First-principles data

Compound, Space group, experiment, Theory, Result
tetragonal NaLuW2O8, I-4, -, HSE06, calculated lowest direct bandgap 5.26 eV
cubic Ba2YRuO6, Fm-3m, -, HSE06, net magnetization 0.00 T
cubic CuFe3Ti4O12, Im-3, -, r²SCAN+U, magnetic moment 0.00 μ_B/atom
hexagonal MnNbBr4, P63mc, -, r²SCAN+U+rVV10, ΔEf -0.86 eV/atom
tetragonal KAgTe2, I4/mmm, -, r²SCAN+rVV10, mass per unit volume 5.43 g/cm³; ΔE vs. competing phases 2 meV atom⁻¹; cohesive energy 2.85 eV/atom; N(EF) 0.42 per eV per atom
EuIF, R-3m, -, r²SCAN+rVV10, ΔEf -2.93 eV/atom
rhombohedral CaThB2N4, R32, -, r²SCAN+rVV10, magnetic moment 0.00 μ_B/atom
trigonal Ba2Fe5O8(BO3), P3, -, r2SCAN, magnetic moment 0.26 μ_B/atom
orthorhombic Rb3Pt4In3, Cmmm, -, r2SCAN, compression modulus 52 GPa
Li3Co5O8, R-3m, -, r²SCAN+U, mass per unit volume 5.38 g/cm³
K2Pb2O3, I213, volume 21.31 Å³/atom (diffraction), r2SCAN, average volume per atom 21.5 A^3/atom
trigonal Tl3BiO3, P31m, -, HSE06, calculated lowest direct bandgap 2.69 eV